Simulation summary

1. AlAs: DFT-LDA V/N 22.4 Å³/atom; vs observed: volume = 22.67 Å³/atom (diffraction)
2. rocksalt LiI: r2SCAN meta-GGA V/N 26.9 Å³/atom; vs observed: volume = 27.00 Å³/atom (diffraction)
3. KO₃Cl phase II [R3m]: DFT-LDA me* 1.08 m₀
4. β-H₂CdO₂, +1% biaxial strain in the (0001) plane: PET-OMAD-S+D3(BJ) (machine-learned potential) energy difference ΔE with respect to the unstrained lattice 0.830 meV per atom, direction-averaged in-plane stress σip (positive for tension) 1.399 GPa
5. Ti₂AlC MAX phase, +0.75% biaxial strain in the (0001) plane: WC electronic density of states near the Fermi level (within about 0.2 eV) 0.338 states/eV per atom
6. InBPSb [R3m]: GGA-PBEsol (remark: without LO-TO splitting) highest-frequency Γ mode without LO–TO splitting 681 cm-1
7. ScTiRu2 [P4/mmm]: PET-OMAD-S (machine-learned potential) VRH shear modulus G 72.16 GPa, Young's modulus E in the Hill approximation 189.9 GPa, Γ-point frequency of the computational cell's topmost phonon branch 312.9 cm-1, energy relative to the composition-weighted average of ScRu and TiRu in their Pm3̄m forms -7.320 meV per atom, Poisson's ratio (Voigt–Reuss–Hill average) 0.316, isotropic aggregate VP 5.707 km/s
8. B2 RhAl: GGA-PBEsol electronic density of states near the Fermi level (within about 0.2 eV) 0.259 states/eV per atom, mean magnitude of the group velocity on the Fermi surface 5.251 10⁵ m/s, directionally averaged bare plasma frequency 4.923 eV, ⟨ρλ⟩ (orientational average) 16.99 10⁻¹⁶ Ω m²
9. 2H-SnS2 [P-3m1]: PBE+D3(BJ) length of lattice vector a 3.669 Å, cell parameter along the c axis 5.791 Å, crystal density 4.497 g/cm³, mean nearest-neighbour distance 2.583 Å, distance from tin to the closest atom in its first coordination shell 2.583 Å, maximum first-shell bond length around tin 2.583 Å; vs observed: a = 3.65, c = 5.9 Å (1T layered), density = 4.5 g/cm³ (berndtite, synthetic)
10. KMgP [P4/nmm]: PET-OMAD-S (machine-learned potential) VRH shear modulus G 20.26 GPa, Young's modulus E in the Hill approximation 49.72 GPa, C11 71.73 GPa, C12 9.55 GPa, C13 17.46 GPa, C33 44.48 GPa
11. L21 NbRu₂Al, at 3 GPa: AM05 electronic density of states near the Fermi level (within about 0.2 eV) 0.086 states/eV per atom
12. AlB3N4 [P-43m]: GGA-PBEsol crystal density 3.441 g/cm³, mean nearest-neighbour distance 1.637 Å, length of lattice vector a 3.819 Å, average Al-site bond length (4 nearest neighbors) 1.778 Å
13. ordered InP₀.₇₅As₀.₂₅ [P4̄m2]: GGA-PBEsol C33 90.04 GPa, C44 41.04 GPa, Poisson's ratio (Voigt–Reuss–Hill average) 0.292, HV (empirical estimate) 4.667 GPa, isotropic aggregate VP 4.589 km/s, aggregate shear-wave velocity VS 2.489 km/s
14. hexagonal close-packed La, at 2 GPa: WC (remark: doubtful) mean magnitude of the group velocity on the Fermi surface 3.600 10⁵ m/s
15. AlB2N2P [P3m1], -0.75% biaxial strain in the (0001) plane: DFT-LDA V/N 9.2 Å³/atom
16. antifluorite Mg₂Si, +3% uniaxial strain along [001]: GGA-PBEsol VRH shear modulus G 44.77 GPa, Young's modulus E in the Hill approximation 104.2 GPa, energy difference ΔE with respect to the unstrained lattice 6.371 meV per atom, uniaxial stress σ (positive in tension) 3.207 GPa, Poisson's ratio (Voigt–Reuss–Hill average) 0.164, isotropic aggregate VP 7.510 km/s; vs observed: unstrained Mg2Si (Fm-3m): shear modulus = 47.6 GPa (Voigt average from measured stiffnesses), Poisson's ratio = 0.18; unstrained Mg2Si (antifluorite, Fm-3m): Young's modulus = 120 GPa
17. GaAlN2 [R-3m], +1.6% uniaxial strain along [0001]: GGA-PBEsol ⟨ε⊥⟩ -0.168 %
18. CdZnSe2 [P-4m2], at 4 GPa: GGA-PBEsol length of lattice vector a 4.039 Å, cell parameter along the c axis 5.817 Å, crystal density 5.876 g/cm³, mean nearest-neighbour distance 2.450 Å, distance from zinc to the closest atom in its first coordination shell 2.409 Å, maximum first-shell bond length around zinc 2.409 Å
19. NiSi₂ [Fm3̄m], +1.5% shear strain between [001] and [110]: GGA-PBEsol frequency of the lowest Γ-point optical mode (negative values denote imaginary frequencies) 303.9 cm-1, λ 0.273, electron MFP at 300 K 13.28 nm
20. bcc Cr: SCAN (remark: doubtful) V/N 11.1 Å³/atom; vs observed: volume = 11.99 Å³/atom (diffraction)
21. full-Heusler LiIrGa₂, at 6 GPa: GGA-PBEsol C44 99.84 GPa, Poisson's ratio (Voigt–Reuss–Hill average) 0.373
22. SrB₆ [Pm3̄m]: DFT-LDA calculated E_gap 0.00 eV; vs observed: band gap = 1.15 eV (cubic hexaboride, single crystal, ARPES)
23. Al₃AsSb₂ [I4̄m2]: GGA-PBEsol me* 0.13 m₀
24. YNi₂ [Fd3̄m]: GGA-PBEsol length of lattice vector a 7.068 Å, crystal density 7.761 g/cm³, mean nearest-neighbour distance 2.643 Å; vs observed: a = 7.182 Å (C15)
25. α-NiS: GGA-PBE electronic density of states near the Fermi level (within about 0.2 eV) 0.674 states/eV per atom, mean magnitude of the group velocity on the Fermi surface 3.263 10⁵ m/s
26. ZnGeN2 [R-3m]: mBJ harmonic mean of the directional hole effective masses 0.713 m₀
27. rhombohedral BaTiO₃ [R3m]: r2SCAN meta-GGA length of lattice vector a 5.678 Å, cell parameter along the c axis 6.981 Å, crystal density 5.961 g/cm³, mean nearest-neighbour distance 2.067 Å, distance from oxygen to the closest atom in its first coordination shell 1.889 Å, maximum first-shell bond length around oxygen 1.889 Å; vs observed: a = 5.656, c = 6.951 Å (rhombohedral, hexagonal axes); BaTiO3 (P4mm): density = 6012 kg/m³, or 6.012 g/cm³
28. ordered Mg₀.₂₅Zn₀.₇₅O [Pm3̄m]: GGA-PBEsol V/N 9.7 Å³/atom
29. c-BAs, +3% uniaxial strain along [111]: GGA-PBEsol Poisson's ratio (Voigt–Reuss–Hill average) 0.130, isotropic aggregate VP 7.548 km/s, aggregate shear-wave velocity VS 4.921 km/s, Debye temperature from elastic constants 668.3 K; vs observed: unstrained BAs (cubic, F-43m): Poisson's ratio = 0.22; unstrained BAs (zincblende, F-43m): Debye temperature = 800 K
30. δ′-NbN [P6₃/mmc], -1% biaxial strain in the (0001) plane: PET-MAD-S 1.6 (machine-learned potential) V/N 10.5 Å³/atom; vs observed: unstrained NbN (P63/mmc): volume = 10.55 Å³/atom (diffraction)
31. CsAu [Pm3̄m], +1.2% biaxial strain in the (110) plane: SevenNet-0 (machine-learned potential) V/N 42.4 Å³/atom; vs observed: unstrained CsAu (Pm-3m): volume = 38.71 Å³/atom (diffraction)
32. CaF2-type CoSi₂, -0.75% uniaxial strain along [001]: r2SCAN meta-GGA (remark: without LO-TO splitting) highest-frequency Γ mode without LO–TO splitting 350 cm-1